Computed values

With PET-OMat-S (machine-learned potential), we obtain for zinc-blende AlAs [F-43m] (+1.5% biaxial strain in the (110) plane) a volume of 24.1 Å³ per atom. As measured, unstrained AlAs (F-43m) has a volume of 22.67 Å³/atom (diffraction).

Calculations on orthorhombic Li₂NaRh₃Sn₃Zr₃ [Imm2] (pressure: 3 GPa) with PET-MAD-S 1.6+D3(BJ) (machine-learned potential) (remark: without LO-TO splitting) yield a highest zone-center phonon frequency of 385 cm⁻¹.

Calculations on IrCu3 [P-6m2] with vdW-DF-C09 yield a density of states within about 0.2 eV of the Fermi level of 0.625 states/eV per atom.

Calculations on hexagonal ordered NaZnP₀.₅As₀.₅ [P-6m2] with PBEsol (remark: doubtful) yield a mean electronic relative permittivity of 11.44, a lattice thermal conductivity along the c axis at 300 K of 0.529 W/(m K) and a long-wavelength refractive index (mean over directions) of 3.382.

With PET-OMAD-S (machine-learned potential), we obtain for orthorhombic Sn [Cmcm] (remark: without LO-TO splitting) a highest zone-center phonon frequency of 193 cm⁻¹. As measured, Sn (β-Sn, I41/amd) has a highest zone-centre phonon of 126.6 cm⁻¹ (Γ5 mode, zero-pressure value of fit to pressure data, Raman spectroscopy).

With r²SCAN+rVV10, we obtain for trigonal AlLiTe₂ [P3m1] a formation energy of -0.70 eV per atom.

With HSE06, we obtain for hexagonal CaNi₂Si [P6₃/mmc] (remark: doubtful: it includes the strain energy of another functional's geometry) a formation energy of -0.54 eV per atom.

Calculations on Cs2ZrBr6 [P-3m1] with PBEsol yield a bulk modulus of 12 GPa.

With optB88-vdW, we obtain for tetragonal Ag₂CuSn [I4/mmm] a density of states within about 0.2 eV of the Fermi level of 0.310 states/eV per atom.

With PBEsol+DMFT, we obtain for tetragonal CoGe₂IrLu [I-4m2] a largest lasting moment of a d shell in the paramagnet of 0.131 μB, a largest instantaneous moment of a d shell of 1.398 μB and a mass enhancement of the quasiparticles of 1.161.

With LDA, we obtain for Rb2NaAsBr2Cl4 [I4/mmm] (remark: doubtful: it includes the strain energy of another functional's geometry) a formation energy of -1.55 eV per atom.

With mBEEF, we obtain for triclinic FeN₄ [P-1] a volume of 7.6 Å³ per atom.

Calculations on cubic Cs₂F₆Pt [Fm-3m] with PBEsol yield a lowest optical phonon at the zone centre (negative if imaginary) of 58.90 cm⁻¹.

With PBEsol, we obtain for Ba2ScO3Cl [P4/nmm] a hole mass (harmonic mean over directions) of 2.416 m_e, a shear modulus (Hill average) of 38.84 GPa, a Young's modulus (Hill average) of 98.97 GPa, an elastic constant C11 of 141.8 GPa and an elastic constant C12 of 66.55 GPa.

Calculations on tetragonal ordered Ti₀.₅Hf₀.₅O₂ [I4₁/a] with HSE06 yield a calculated smallest direct gap of 5.185 eV.

Calculations on SrCaO2 [I41/amd] (+3% uniaxial strain along [110], other dimensions held) with r²SCAN (remark: without LO-TO splitting) yield a highest zone-center phonon frequency of 358 cm⁻¹.

Calculations on Hg2SeTe [P3m1] with PET-MAD-S 1.6 (machine-learned potential) yield a formation energy of -0.22 eV per atom.

Calculations on rock salt CaO with TPSSh yield a calculated band gap of 4.70 eV. Experimentally, it has a band gap of 7.0 eV (NaCl type, approximate value).

Calculations on orthorhombic NbNi₂ [Immm] with PBEsol (remark: without LO-TO splitting) yield a highest zone-center phonon frequency of 243 cm⁻¹.

With optPBE-vdW, we obtain for GeBi2Te4 [R-3m] (-1.5% uniaxial strain along [0001]) a calculated band gap of 0.59 eV. Measurements on unstrained GeBi2Te4 (R-3m) find a band gap of 0.2 eV (0 K).

With LDA (VWN), we obtain for Ti2SiGe3 [C2] a density of states within about 0.2 eV of the Fermi level of 0.374 states/eV per atom.

With PBEsol, we obtain for trigonal As₂MgO₆ [P-31m] a bulk modulus of 141 GPa.

With LDA, we obtain for Rb5CuSbAs [R3m] (on the lattice of Cs5CuSbAs) (remark: doubtful: the gap is so narrow that the bands may be crossed or inverted) a calculated smallest direct gap of 0.165 eV.

Calculations on tetragonal GeSbTa [P4/nmm] with PET-OMat-S (machine-learned potential) yield a volume of 19.5 Å³ per atom.

With optB88-vdW, we obtain for monoclinic Ga₂O₅SrZn [C2] a mean electron effective mass of 0.23 electron masses.

With rSCAN, we obtain for cubic ordered Sn₀.₅Ge₀.₅ [F-43m] a density of states within about 0.2 eV of the Fermi level of 0.014 states/eV per atom.

With PBEsol, we obtain for orthorhombic CaS₃ [Aea2] a mean electron effective mass of 0.62 electron masses.

Calculations on rhombohedral FMgNSr [R3m] with r²SCAN yield a calculated smallest direct gap of 1.715 eV.

With RS-DDH, we obtain for tetragonal GaNaS₄Sn [I-4] a calculated smallest direct gap of 3.972 eV.

Calculations on tetragonal Ba₂MgOSr [P4/mmm] with vdW-DF yield a formation energy of -1.25 eV per atom.

Calculations on Mg2Cd2HgSe5 [Imm2] with TASK yield a hole mass (harmonic mean over directions) of 0.489 m_e.

Calculations on tetragonal scheelite BiO₄V [I4₁/a] (+1% axial strain in the [001] direction) with rMS-RPBEl yield a calculated band gap of 2.34 eV.